{"formula": "Mn6TeSe5", "sg": "R32, No. 155", "xc": "PBE", "net magnetization [Bohr magnetons per atom]": 0.0}
{"formula": "Ni-Fe compound NiFe", "sg": "Pm-3m, No. 221", "experiment": "Fe0.5Ni0.5 (alloy, Fm-3m): saturation moment per atom 1.65 μB (magnetisation)", "xc": "revPBE", "net magnetization [Bohr magnetons per atom]": 1.8}
{"formula": "CrGeTe3", "case": "sheet, using the CrSiTe3 cell parameters", "xc": "PBEsol", "net magnetization [Bohr magnetons per atom]": 0.6}
{"formula": "ordered CrP0.5As0.5", "sg": "P-6m2, No. 187", "xc": "r2SCAN+rVV10", "net magnetization [Bohr magnetons per atom]": 1.3}
{"formula": "Cr3NiAs4", "sg": "P-3m1", "xc": "LAK", "net magnetization [Bohr magnetons per atom]": 1.3}
{"formula": "SbVBi2I2", "sg": "P-6m2, No. 187", "xc": "PBE", "net magnetization [Bohr magnetons per atom]": 0.4}
{"formula": "VSn2PtS8 (vanadium tin platinum sulfide)", "case": "sheet, biaxially strained in plane by -0.8%", "xc": "LDA", "net magnetization [Bohr magnetons per atom]": 0.1}
{"formula": "Ca2FeO3Cl", "case": "sheet, biaxially strained in plane by -2%", "xc": "PBE", "net magnetization [Bohr magnetons per atom]": 0.6}
{"formula": "HfVS4 (hafnium vanadium sulfide)", "sg": "I-4m2, No. 119", "case": "under 5 GPa pressure", "xc": "PBEsol", "net magnetization [Bohr magnetons per atom]": 0.1}
{"formula": "rutile MoO2", "xc": "AM05", "net magnetization [Bohr magnetons per atom]": 0.6}
{"formula": "Ta2Cr3NbC6 (tantalum chromium niobium carbide)", "sg": "Pmmm, No. 47", "xc": "LAK", "net magnetization [Bohr magnetons per atom]": 0.6}
{"formula": "MgCo3O4 (magnesium cobalt oxide)", "sg": "Pmm2, No. 25", "case": "under 10 GPa pressure", "xc": "PBEsol", "net magnetization [Bohr magnetons per atom]": 0.6}
{"formula": "WReSe4", "sg": "P-6m2", "xc": "MS2", "net magnetization [Bohr magnetons per atom]": 0.0}
{"formula": "VNbSe4 (vanadium niobium selenide)", "sg": "Cmmm, No. 65", "case": "+1% (001) biaxial strain", "xc": "MS2", "net magnetization [Bohr magnetons per atom]": 0.3}
{"formula": "FePt", "sg": "R-3m", "experiment": "FePt (L1_0, P4/mmm): saturation moment per atom 1.7 μB (approximate value, magnetometry)", "xc": "PBE", "net magnetization [Bohr magnetons per atom]": 1.6}
{"formula": "Ru-W-Ni-Al compound RuWNiAl", "sg": "F-43m, No. 216", "case": "using the RuCoNiAl cell parameters", "xc": "PBEsol", "net magnetization [Bohr magnetons per atom]": 0.0}